Calculated properties

[r2SCAN meta-GGA] Ge6Si25P in P1: a-axis length = 7.732 Å, lattice parameter b = 7.747 Å, cell length c = 12.77 Å
[DFT (PBE)] Ag1 Na1 Sn1 in P63/mmc, point defect In(Sn), 1 of 12 replaced: a-axis length = 4.996 Å, cell length c = 6.390 Å, avg. dopant–NN distance (11 neighbors) = 3.175 Å, volume change per atom = -0.157 %
[rev-vdW-DF2] orthorhombic GeS: a-axis length = 10.56 Å, lattice parameter b = 3.687 Å, cell length c = 4.266 Å, ρ = 4.188 g cm⁻³, ⟨dNN⟩ = 2.460 Å, average layer-to-layer distance = 5.279 Å [experimental value: a = 10.494, b = 3.642, c = 4.305 Å (orthorhombic layered, single crystal, 300 K, single-crystal XRD, on the paper's own axes), density = 4.24 g/cm³ (single crystal, 298 K)]
[r2SCAN meta-GGA] As2 Ga3 Sb1 in P3m1, point defect Sn(Ga) (site 1 of 6), Sn doping level: 5.56%: a-axis length = 4.167 Å, cell length c = 20.21 Å, avg. dopant–NN distance (4 neighbors) = 2.725 Å, volume change per atom = 2.170 %
[rev-vdW-DF2] Mo1 Se8 Ta1 Ti2 in Pmm2, point defect Mn(Ti) (site 1 of 2), 1 of 4 replaced: a-axis length = 3.410 Å, lattice parameter b = 12.67 Å, cell length c = 5.911 Å, avg. dopant–NN distance (6 neighbors) = 2.499 Å, volume change per atom = -1.377 %
[DFT (PBEsol)] C, 2D sheet: a-axis length = 2.461 Å, thickness d from the bottommost to the topmost atom = 0.000 Å
[DFT (PBE)] Ag1 Co3 in Pm-3m: a-axis length = 3.695 Å, ρ = 9.371 g cm⁻³, ⟨dNN⟩ = 2.613 Å, minimum nearest-neighbour distance = 2.613 Å
[DFT (PBE)] Ge1 Ni1 Pd1 Si1 in Pmn21: a-axis length = 3.361 Å, lattice parameter b = 5.708 Å, cell length c = 6.028 Å, ρ = 7.632 g cm⁻³, ⟨dNN⟩ = 2.406 Å, minimum nearest-neighbour distance = 2.357 Å